## VHfF6 (space group Fm-3m, No. 225), Cl-for-F substitution (Cl_F), 16.7% Cl substitution
HSE06 results
computed widest gap near the Fermi level: 4.007 eV
computed gap between filled and empty levels: 4.007 eV
net spin moment of the cell: 3 μB
largest spin moment on one atom: 2.449 μB

## scandium niobate (ScNbO4) (space group C2/c, No. 15), (010) slab, film 10.5 angstroms in thickness
vdW-DF2 results
remark: doubtful: the cells may differ in a second way, such as a distortion that only some of them made, so their differences needn't come from the stated change
computed band gap: 3.39 eV
observed: bulk ScNbO4 (monoclinic wolframite-type, P2/c): band gap = 4.8 eV (powder, UV-vis diffuse reflectance)

## ordered Hf0.5Ti0.5N (space group R-3m, No. 166), neutral vacant Hf site (Va_Hf), pure-element reservoirs, 28-atom supercell
HSE06 results
remark: doubtful: it includes the strain energy of another functional's geometry
formation energy: 1.55 eV

## Li6S2Se (space group I4/mmm), (101) surface, 11.9 Å film
PET-OMat-S (machine-learned potential) results
surface energy: 0.43 J/m²

## AlCoNb (space group Pnma, No. 62)
r2SCAN results
volume: 14.3 Å³ per atom

## YNiF5 (space group C2/c), (100) surface, 8.1 Å film
PBEsol results
remark: not the ground state
largest spin moment on one atom: 1.642 μB

## Rh2Sb (space group Pnma, No. 62), neutral vacant Sb site (Va_Sb), supercell of 24 atoms
HSE06 results
density of states within about 0.4 eV of the Fermi level: 0.565 states/eV per atom

## Pt2NiCuAl6 (space group P3m1), (11-20) surface, 4.1 Å film
LDA results
remark: doubtful: it includes the strain energy of another functional's geometry
surface energy: 1.81 J/m²

## monoclinic silver carbonate, Mo-for-Ag substitution (Mo_Ag), site fraction 1/12
PBEsol results
remark: doubtful: the moment doesn't fit the electron count, so bands are partly filled on this k-mesh
net spin moment of the cell: 4.167 μB
largest spin moment on one atom: 2.016 μB

## CoRuY2 (space group P4/mmm, No. 123), Ni-for-Co substitution (Ni_Co), site fraction 1/8
r2SCAN results
spin polarisation near the Fermi level: -26.38 %

## Al12Si(001) surface (space group Im-3, No. 204), film 7.6 angstroms in thickness
LDA results
remark: doubtful: it includes the strain energy of another functional's geometry
surface energy: 0.99 J/m²

## AlNi2Mg(110) surface (space group Fm-3m, No. 225), film 6.2 angstroms in thickness
r2SCAN results
density of states within about 0.2 eV of the Fermi level: 0.549 states/eV per atom

## Mn3GeSn2 (space group P6/mmm, No. 191), Mg-for-Sn substitution (Mg_Sn), site fraction 1/12
r2SCAN results
lattice constant a: 5.192 Å
lattice constant c: 4.629 Å
mean distance from the doped site to its 9 nearest neighbours: 2.826 Å
change in volume per atom: -0.147 %

## magnesium orthovanadate (Mg3V2O8) (space group R-3m, No. 166)
MN12-SX results
median energy of the optical transitions: 9.113 eV

## TiSe2O6 (space group R3, No. 146), vanadium-for-Ti substitution, site fraction 1/4
r²SCAN+rVV10 results
net spin moment of the cell: 1 μB
largest spin moment on one atom: 1.003 μB

## CdPt2Ca2, (010)-oriented slab, thickness ~9 Å, Au replacing the outermost Pt atoms
mBEEF results
work function: 3.99 eV